* CoNiS4Si (space group Cm, no. 8): DFT-PBEsol average nearest-neighbor distance at the 6-coordinate Si site 2.303 Å
* α-quartz O2Si (space group P3221, no. 154): DFT (LDA) calculated smallest direct gap 5.789 eV; vs experiment: O2Si (P42/mnm): optical gap = 8.75 eV (single crystal, 290 K, optical absorption threshold)
* Al2Ti (space group Fm-3m, no. 225), constrained to the PtAl2 lattice: PET-OMat-S (machine-learned potential) (remark: without LO-TO splitting) highest Γ-point phonon frequency 384 cm-1
* NiSn (space group Pm-3m, no. 221): DFT-r2SCAN average DOS within approximately ±0.2 eV of the Fermi level 0.517 states/eV per atom, avg. Fermi velocity vF 6.209 10⁵ m/s, elastic modulus C11 146.8 GPa, elastic modulus C12 110.9 GPa, elastic modulus C44 -6.64 GPa
* ordered In0.4Ga0.6Sb (space group R3m, no. 160): MACE-MPA-0 (machine-learned potential) volume 32 Å³ per atom
* S5SeZn6 (space group P-4m2, no. 115), +4.5% uniaxial strain parallel to [110]: DFT-PBE (remark: doubtful: it includes the strain energy of another functional's geometry) strain energy Es 1.526 meV per atom
* Cr16ErP4Y3 (space group P6/mmm, no. 191): DFT-PBE cell parameter a 5.128 Å, lattice parameter c 15.30 Å
* O9Ru2SnSr3 (space group Cmmm, no. 65): DFT-PBEsol magnetic moment per atom 0.3 Bohr magnetons per atom
* O6Pb2TiZr (space group P4mm, no. 99): SevenNet-0 (machine-learned potential) formation energy -2.4 eV atom⁻¹
* alpha-BeI2 (space group Ibam, no. 72): PBE+D3(BJ) density 4.358 g/cm³, average nearest-neighbour interatomic distance 2.419 Å, cell parameter a 5.944 Å, lattice parameter b 11.28 Å, lattice parameter c 5.978 Å, average nearest-neighbor distance at the 2-coordinate I site 2.419 Å; vs experiment: density = 4.325 g/cm³ (orthorhombic, 298 K), a = 6.025, b = 11.316, c = 6.035 Å (diffraction, on the paper's own axes)
* ordered Sn0.375Si0.125Ge0.5 (space group P-43m, no. 215): DFT-r2SCAN average DOS within approximately ±0.2 eV of the Fermi level 0.014 states/eV per atom
* ordered W0.75Mo0.25Se2 (space group Pmm2, no. 25), -1.5% (010) biaxial strain: HSEsol calculated smallest direct gap 1.511 eV